Simulation summary

| crystal | space group | system | observed | functional | remark | result |
|---|---|---|---|---|---|---|
| Na2CsNbO4 | I-42m | -2% biaxial strain in the (001) plane | - | DFT-r2SCAN | - | εzz (z normal to the (001) plane) 2.200 % |
| CuAu-type CuInS2 | - | - | CuInS2 (I-42d): formation enthalpy = -222 kJ/mol (give or take 0.034, from 902 to 1,110 K, by Knudsen-cell mass spectrometry) | DFT-PBEsol | - | ΔHf -0.51 eV/atom |
| ordered MgGe2Te0.5SSe1.5 | Cm | - | - | DFT-PBEsol | - | mh* (harmonic average over directions) 0.377 m_e; G_VRH 32.15 GPa; polycrystalline Young's modulus (Hill) 81.87 GPa; maximum zone-centre phonon frequency ω_max of the modelled cell 270.3 cm^-1; Poisson's ratio νH in the Hill approximation 0.273; longitudinal sound velocity vl (polycrystalline) 4.548 km/s |
| AlTa4 | I4/m | - | AlTa4 (phase not stated): formation enthalpy = -43.5 kJ/mol (298 K, Knudsen effusion mass spectrometry) | r2SCAN-L | - | ΔHf -0.07 eV/atom |
| V2Al | I4/mmm | - | - | MS-PBEl | - | average DOS within approximately ±0.2 eV of the Fermi level 0.864 states/eV per atom; mean magnitude of the group velocity on the Fermi surface 2.838 10⁵ m/s |
| MgSc2Ta | Cmmm | - | - | DFT-HSE06 | - | wavenumber of the lowest-lying optical phonon at the Brillouin zone centre (negative if imaginary) 94.23 cm^-1 |
| PtRh2Ga | Cmmm | - | - | DFT-PBEsol | without LO-TO splitting | ω_max(Γ) 250 cm^-1 |
| GaP2 | Pa-3 | - | - | DFT-PBEsol | doubtful | average DOS within approximately ±0.4 eV of the Fermi level 0.433 states/eV per atom |
| B4Ti3Zn | Pmmm | - | - | DFT-PBEsol | without LO-TO splitting | ω_max(Γ) 886 cm^-1 |
| hcp Fe | P63/mmc | - | - | DFT-r2SCAN | without LO-TO splitting | ω_max(Γ) 337 cm^-1 |
| NNaO2 | C2 | - | NNaO2 (Imm2): optical gap = 3.14 eV (293.15 K, optical absorption edge) | DFT-HSE06 | doubtful: it relaxed to a cell whose proportions differ from the given one's by over 8% | calculated smallest valence-to-conduction band gap at the same k-point 4.313 eV |
| Se2TeZn3 | Imm2 | - | - | DFT-HSE06 | - | ΔHf -0.77 eV/atom |
| Ta2Ir | I4/mmm | on the lattice of Zr2Ir | - | DFT-HSE06 | - | average DOS within approximately ±0.2 eV of the Fermi level 0.904 states/eV per atom; mean magnitude of the group velocity on the Fermi surface 3.952 10⁵ m/s |
| LaLuO3 | Pnma | +1% uniaxial strain along [100] | - | DFT-PBEsol | - | wavenumber of the lowest-lying optical phonon at the Brillouin zone centre (negative if imaginary) 71.47 cm^-1; one-third of the trace of the high-frequency dielectric tensor 4.778; orientationally averaged refractive index in the long-wavelength limit 2.186 |
| Ag2CuMg3 | P4/mmm | fixed Mg3AuAg2 cell | - | vdW-DF | - | calculated energy gap 0.00 eV |
| CoIn2Ir3Zr2 | C222 | - | - | DFT-r2SCAN | - | unit-cell parameter a 6.102 Å; lattice constant b 7.166 Å; c 6.105 Å; density ρ 13.03 g/cm3; avg. NN distance rNN 2.794 Å; shortest Ir–X distance (X in the first shell) 2.784 Å |